Calculated properties

We ran DFT (LDA) on Zn₂STe (P3m1, #156) and found that its theoretical bandgap is 0.2 eV. In experiments on ZnS0.5Te0.5 (alloy), the band gap is 2.36 eV.
When Cs₃KRb₂Cl₃Br₃ (Cmm2, #35) is calculated with PBE+D3, the theoretical bandgap is 4.2 eV.
When KCr₃O₈ (C2/m, #12) (-2% uniaxial strain along [001]) is calculated with DFT-PBEsol, the highest spin moment of any atom is 2.393 μB, the E_strained − E_unstrained is 0.960 meV/atom and the σ (uniaxial, tension positive) is -0.774 GPa.
When AgAuI₂ (P3m1, #156) is calculated with DFT-PBEsol, the formation enthalpy is -0.2 eV per atom.
When Pb₃Cd₂Se₅ (C2/m, #12) (-1% biaxial strain in the (001) plane) is calculated with DFT-r2SCAN, the maximum first-shell bond length around cadmium is 3.008 angstrom and the strain perpendicular to the (001) plane is 0.742 %.
When MgZn₂O₃ (P3m1, #156) (+0.75% biaxial strain in the (0001) plane) is calculated with PBE+D3(BJ), the average volume per atom is 12 Å^3/atom.
We ran LAK on W₃MoSe₈ (P-6m2, #187) and found that its theoretical min. direct gap is 1.421 eV.
We ran PET-OMat-S (machine-learned potential) on TiTaGe₂Si₂ (F222, #22) and found that its formation enthalpy is -0.4 eV per atom.
We ran DFT-r2SCAN on GeSc₂Se₂Te₂ (Imm2, #44) (at 2 GPa) and found that its theoretical min. direct gap is 0.761 eV.
We ran DFT (LDA) on PtIrGe (F-43m, #216) and found that its theoretical bandgap is 0.0 eV.
When CoAu₂Cu (C2/m, #12) is calculated with CHGNet 0.3.0 (machine-learned potential), the average volume per atom is 15 Å^3/atom.
We ran rigid-ion Morse (force field) on 2H-CuScO2 (P63/mmc) and found that its average volume per atom is 13 Å^3/atom. In the lab, CuScO2 (P63/mmc) shows a volume of 12.79 Å³/atom (300 K, diffraction).